[LDA] Ti3VC2N2 [C2/m] (remark: doubtful: it includes the strain energy of another functional's geometry): formation energy = -1.55 eV/atom
[r²SCAN+SOC] orthorhombic intermetallic SrIn2Bi [Pmmn, orthorhombic] (remark: doubtful: it includes the strain energy of another functional's geometry): formation energy = -0.44 eV/atom
[r²SCAN+D3(BJ)] Al3PAs2 [P63mc]: formation energy = -0.63 eV/atom
[r²SCAN] hexagonal NiPdSi (nickel palladium silicide) [P-62m, hexagonal]: formation energy = -0.48 eV/atom
[BEEF-vdW] orthorhombic Ag2In4BiSbTe4 [C222, orthorhombic]: formation energy = -0.19 eV/atom
[HSE06+D3(BJ)] monoclinic WReS3Se [Cm, monoclinic], 2D sheet, layer count 1 (remark: doubtful: it includes the strain energy of another functional's geometry): formation energy = -0.47 eV/atom
[PBEsol] hexagonal Zr3Ta3Si2Ge [P-62m, hexagonal]: formation energy = -0.63 eV/atom
[optB86b-vdW] monoclinic ZrSnSe4 (zirconium tin selenide) [P2_1/m, monoclinic], 2D sheet, layer count 1 (remark: doubtful: it includes the strain energy of another functional's geometry): formation energy = -0.74 eV/atom
[PET-OMat-S (machine-learned potential)] cubic triniobium tin: formation energy = -0.18 eV/atom [experiment: NbSn0.3333 (alloy, Pm-3n): formation enthalpy = -21.59 kJ/mol (298 K, Knudsen effusion mass spectrometry at high temperature)]
[HSE06] monoclinic HfZrTiNi4As2P2 [Pm, monoclinic] (remark: doubtful: it includes the strain energy of another functional's geometry): formation energy = -1.00 eV/atom
[PET-OMat-S (machine-learned potential)] monoclinic molybdenum diarsenide [C2/m, monoclinic]: formation energy = -0.24 eV/atom
[PET-MAD-S 1.6 (machine-learned potential)] KRbCd2F6 [Fm-3m]: formation energy = -2.72 eV/atom
[r²SCAN] monoclinic intermetallic V6Pd3NiAg2 [C2/m, monoclinic]: formation energy = 0.05 eV/atom
[WC] orthorhombic Cu2HgGeTe2S2 [Fmm2, orthorhombic]: formation energy = -0.14 eV/atom
[r²SCAN] orthorhombic Cs3RbTl2Cl10 (cesium rubidium thallium chloride) [Pmm2, orthorhombic]: formation energy = -1.61 eV/atom
[rSCAN] tetragonal PbFAt [P4/nmm, tetragonal] (remark: doubtful: it includes the strain energy of another functional's geometry): formation energy = -1.76 eV/atom